Calculated properties

According to r²SCAN, YHfF7 (space group No. 63) has a formation energy of -4.24 eV per atom.
According to GGA-PBE, YMg3 (space group No. 166) has a formation energy of -0.08 eV per atom.
At the r²SCAN level, IrZnGe (space group No. 129) (nonmagnetic calculation) shows a formation energy of -0.25 eV per atom.
At the GGA-PBE level, Zr3Si2B4 (space group Cmmm) shows a formation energy of -0.63 eV per atom.
According to r²SCAN, PdPbBi2 (space group No. 64) has a formation energy of -0.13 eV per atom.
According to r²SCAN, AgInTe2 (space group Ima2) has a formation energy of -0.34 eV per atom. Experimentally, AgInTe2 (I-42d) has a formation enthalpy of -115.1 kJ/mol (powder, 298 K, solid-state EMF at 420-489 K).
According to r²SCAN, NdAsO4 (neodymium orthoarsenate) (space group No. 88) has a formation energy of -2.57 eV per atom.
At the r²SCAN+U level, CsNiI3 (space group No. 221) shows a formation energy of -0.81 eV per atom.
According to GGA-PBE, MnFe2Ir2Pt (space group No. 123) has a formation energy of -0.18 eV per atom.
According to r²SCAN+rVV10, RbBF4 (space group Pnma) has a formation energy of -3.29 eV per atom. When it is measured, the formation enthalpy is -1880 kJ/mol.
According to r²SCAN+D4, ScHSe2 (space group Cmc21) has a formation energy of -1.22 eV per atom.
At the GGA-PBE level, Li3In2 (space group No. 166) shows a formation energy of -0.31 eV per atom. Experimentally, Li3In2 (R-3m) has a formation enthalpy of -130.5 kJ/mol (298 K, solution calorimetry in liquid tin).
According to r²SCAN, Li14N5 (space group No. 166) has a formation energy of -0.39 eV per atom.
At the r²SCAN level, Mg13Ni2Pb2 (space group No. 71) shows a formation energy of -0.05 eV per atom.
At the r²SCAN+rVV10 level, hexagonal Bi2Ge2Te5 shows a formation energy of -0.15 eV per atom. Experiment gives it a formation enthalpy of -210 kJ/mol (powder, 298 K, EMF of concentration cells).
According to r²SCAN+rVV10, PbFCl-type lanthanum sulfofluoride has a formation energy of -3.50 eV per atom.
At the r²SCAN+rVV10 level, Cs2PbHgTe4 (space group No. 121) shows a formation energy of -0.66 eV per atom.
According to r²SCAN, Fe7RhN2 (space group Fm-3m) has a formation energy of -0.10 eV per atom.
At the r²SCAN level, Sr2CoMnO5 (space group No. 123) shows a formation energy of -2.33 eV per atom.
According to r²SCAN, Gd2MgGeO6 (space group No. 14) has a formation energy of -3.08 eV per atom.
At the r²SCAN+rVV10 level, Rb2LiScI6 (space group No. 87) shows a formation energy of -1.54 eV per atom.
At the GGA-PBE level, CaIr2B2 (space group No. 139) shows a formation energy of -0.56 eV per atom.
According to GGA-PBEsol, Tl2AgBSe4 (space group No. 2) has a formation energy of -0.18 eV per atom.
According to r²SCAN+rVV10, MgCd2PI3 (space group Pm) has a formation energy of -0.67 eV per atom.